With r²SCAN, we obtain for In₆WO₁₂ [R3̄, No. 148] (+2% uniaxial strain along [11-20]) an average volume per atom of 12.5 Å³/atom. Measurements on unstrained In6WO12 (R-3) find a volume of 12.19 Å³/atom (diffraction). Calculations on Cs₃RbCl₄ [Cmmm, No. 65] with PET-OMat-S (machine-learned potential) yield an average volume per atom of 36.0 Å³/atom. Calculations on CdSnN₂ [P3m1, No. 156] (at 3 GPa) with GGA-PBE yield an average volume per atom of 16.0 Å³/atom. Calculations on GeC [I4̄m2, No. 119] with GFN1-xTB (tight binding) yield an average volume per atom of 13.0 Å³/atom. With rev-vdW-DF2, we obtain for GaN [P6₃/mmc, No. 194] an average volume per atom of 15.8 Å³/atom. Experimentally, GaN (P63mc) has a volume of 11.52 Å³/atom (diffraction). Calculations on Pb3ZrSn2O9 [Pmm2] (+1% biaxial strain in the (001) plane) with GGA-PBEsol yield an average volume per atom of 14.1 Å³/atom. With PBE+U, we obtain for FeZn₃O₄ [Pmn2₁, No. 31] an average volume per atom of 12.6 Å³/atom. With GGA-PBEsol, we obtain for AuAg₂CuIn₁₂ [Pmm2, No. 25] (+1.6% biaxial strain in the (100) plane) an average volume per atom of 24.2 Å³/atom. With GGA-PBEsol, we obtain for Na₂TaNbO₆ [R3̄, No. 148] an average volume per atom of 11.9 Å³/atom. With rev-vdW-DF2, we obtain for ZrS [P4/nmm, No. 129] (-0.75% biaxial strain in the (001) plane) an average volume per atom of 17.7 Å³/atom. When unstrained ZrS (P4/nmm) is measured, the volume is 19.88 Å³/atom (diffraction). Calculations on BaMgSTe [R3m] with GGA-PBE yield an average volume per atom of 29.9 Å³/atom. Calculations on Tl₂AgTiF₆ [Fm3̄m, No. 225] (+1.5% biaxial strain in the (001) plane) with PET-OMat-S (machine-learned potential) yield an average volume per atom of 18.0 Å³/atom. Calculations on zinc-blende GaAs [F4̄3m, No. 216] with GGA-PBE yield an average volume per atom of 23.7 Å³/atom. As measured, it has a volume of 22.59 Å³/atom (diffraction). With PET-MAD-S 1.6+D3(BJ) (machine-learned potential), we obtain for rhombohedral LiNbO₃ [R3c, No. 161] an average volume per atom of 10.4 Å³/atom. Experiment gives it a volume of 10.62 Å³/atom (diffraction). Calculations on Pd₂Ni₂GeSi₃ [Pm, No. 6] (+0.75% biaxial strain in the (010) plane) with GGA-PBEsol yield an average volume per atom of 13.6 Å³/atom. Calculations on AlTaO₄ [P4̄m2, No. 115] with LDA yield an average volume per atom of 9.5 Å³/atom. Experiment gives AlTaO4 (C2/m) a volume of 11.73 Å³/atom (diffraction).